hexagonal lanthanum yttrium fluoride LaYF6 in #174; an estimate of Ce³⁺'s light (PBEsol ΔSCF and a learned potential's force constants, scaled to measurement); estimated energy of Ce³⁺'s 5d-4f emission 4.83 eV
orthorhombic CsCaI3; an estimate of Ce³⁺'s light (PBEsol ΔSCF and a learned potential's force constants, scaled to measurement); estimated energy of Ce³⁺'s 5d-4f emission 3.23 eV
tetragonal Ca3Si2P2N8 in #81; an estimate of Ce³⁺'s light (PBEsol ΔSCF and a learned potential's force constants, scaled to measurement); estimated energy of Ce³⁺'s 5d-4f emission 2.56 eV
SrAl2Se4 in Cccm; an estimate of Ce³⁺'s light (PBEsol ΔSCF and a learned potential's force constants, scaled to measurement); estimated energy of Ce³⁺'s 5d-4f emission 3.03 eV
rhombohedral YOF in #166; an estimate of Ce³⁺'s light (PBEsol ΔSCF and a learned potential's force constants, scaled to measurement); estimated energy of Ce³⁺'s 5d-4f emission 3.30 eV
palmierite-type Sr3(PO4)2; an estimate of Ce³⁺'s light (PBEsol ΔSCF and a learned potential's force constants, scaled to measurement); estimated energy of Ce³⁺'s 5d-4f emission 4.32 eV
tetragonal Sr3AlO4F in #140; an estimate of Ce³⁺'s light (PBEsol ΔSCF and a learned potential's force constants, scaled to measurement); estimated energy of Ce³⁺'s 5d-4f emission 3.11 eV